{"compound": "SbB3O6", "space_group": "#5", "method": "HSE06", "calculated band-gap energy [eV]": 5.30}
{"compound": "fluorite-type LuH2", "space_group": "#225", "system": "+3% shear deformation between [001] and [110]", "method": "HSE06", "calculated band-gap energy [eV]": 0.00, "experimental value": "unstrained LuH2 (cubic fluorite, Fm-3m): band gap 0 eV (metallic, no gap)"}
{"compound": "PtRh3", "space_group": "Pm-3m", "method": "HSE12s", "calculated band-gap energy [eV]": 0.00}
{"compound": "YGaAl3N5", "space_group": "#44", "system": "(100)-plane biaxial strain: +1%", "method": "PBE0", "calculated band-gap energy [eV]": 3.87}
{"compound": "Sr3SiO5", "space_group": "P-43m", "system": "on the lattice of Ba3SiO5", "method": "GW (G₀W₀@HSE06)", "calculated band-gap energy [eV]": 4.93}
{"compound": "α-SnS", "space_group": "#62", "system": "under an applied pressure of 3 GPa", "method": "GLLB-SC", "calculated band-gap energy [eV]": 1.08, "experimental value": "SnS (herzenbergite, Pnma) at ambient pressure: band gap 1.1 eV (indirect)"}
{"compound": "RuRh", "space_group": "Pmmn", "system": "on the lattice of RuPt", "method": "PBEsol+DMFT", "calculated band-gap energy [eV]": 0.00}
{"compound": "In2SiSTe2", "space_group": "#156", "method": "PBEsol", "remark": "doubtful: it relaxed to a cell whose proportions differ from the given one's by over 8%", "calculated band-gap energy [eV]": 0.00}
{"compound": "RhCu2Al3", "space_group": "#164", "method": "BLYP", "calculated band-gap energy [eV]": 0.00}
{"compound": "ZrSnPtSe6", "space_group": "Cm", "method": "optB86b-vdW", "calculated band-gap energy [eV]": 0.66}
{"compound": "BeZn2O3", "space_group": "#44", "method": "DD-RSH-CAM", "calculated band-gap energy [eV]": 5.31}
{"compound": "LaBrI2", "space_group": "#11", "method": "SCAN+rVV10", "calculated band-gap energy [eV]": 2.81}
{"compound": "Sc2WMo", "space_group": "P4mm", "method": "r2SCAN+SOC", "calculated band-gap energy [eV]": 0.00}
{"compound": "VCr3Se3S3", "space_group": "#1", "method": "LDA", "remark": "not the ground state", "calculated band-gap energy [eV]": 0.00}
{"compound": "V2WRh", "space_group": "#123", "method": "OFR2", "calculated band-gap energy [eV]": 0.00}
{"compound": "1T-NiTe2", "space_group": "P-3m1", "method": "HSE06", "calculated band-gap energy [eV]": 0.00, "experimental value": "band gap 0 eV (a metal, no gap)"}
{"compound": "AgGaGeSe4", "space_group": "#82", "system": "+1.2% strain applied along the [100] axis", "method": "GW (G₀W₀@HSE06)", "calculated band-gap energy [eV]": 2.56, "experimental value": "unstrained Ag0.5Ga0.5Ge0.5Se2 (alloy, I-42d): band gap 1.85 eV (optical absorption)"}
{"compound": "Ag2ScBO4", "space_group": "#82", "system": "using the Ag2AlBO4 cell parameters", "method": "WC", "calculated band-gap energy [eV]": 0.81}
{"compound": "Rb4HCl2Br", "space_group": "P2/m", "method": "r²SCAN", "calculated band-gap energy [eV]": 3.97}
{"compound": "LaLuCu2O2Se2", "space_group": "#99", "system": "(100)-plane biaxial strain: -1%", "method": "HSE06", "calculated band-gap energy [eV]": 2.12}
{"compound": "Sc2InAl2N5", "space_group": "#12", "method": "GW (G₀W₀@HSE06)", "calculated band-gap energy [eV]": 3.28}
{"compound": "LaPdMnGe2", "space_group": "#119", "system": "under an applied pressure of 20 GPa", "method": "PBEsol+DMFT", "calculated band-gap energy [eV]": 0.00}
{"compound": "SrLiSb", "space_group": "P-6m2", "system": "on the lattice of SrLiBi", "method": "HISS+SOC", "calculated band-gap energy [eV]": 0.79}
{"compound": "LuCoPO", "space_group": "#129", "system": "under biaxial strain of +1.5% in the (001) plane, other dimensions fixed", "method": "LDA", "calculated band-gap energy [eV]": 0.00}
{"compound": "N2H8AtCl", "space_group": "#216", "method": "DD-RSH-CAM", "calculated band-gap energy [eV]": 5.98}
{"compound": "ScAlWO6", "space_group": "#163", "method": "HISS", "calculated band-gap energy [eV]": 5.15}
{"compound": "CaCrO4", "space_group": "#141", "system": "under an applied pressure of 10 GPa", "method": "B3LYP", "calculated band-gap energy [eV]": 3.88}
{"compound": "cuprite (Cu2O)", "system": "+3% strain applied along the [110] axis", "method": "rev-vdW-DF2", "calculated band-gap energy [eV]": 0.59, "experimental value": "unstrained Cu2O (Pn-3m): band gap 2.17 eV"}
{"compound": "ordered Ge0.875Si0.125", "space_group": "#215", "method": "rSCAN", "calculated band-gap energy [eV]": 0.47}
{"compound": "VIrSi", "space_group": "F-43m", "method": "rSCAN", "calculated band-gap energy [eV]": 0.46}
{"compound": "Ni4Au", "space_group": "R-3m", "system": "at 8 GPa", "method": "HSE06", "remark": "doubtful: the cell isn't fully relaxed", "calculated band-gap energy [eV]": 0.00}
{"compound": "ordered WS1.5Te0.5", "space_group": "#156", "method": "B1WC", "calculated band-gap energy [eV]": 1.11}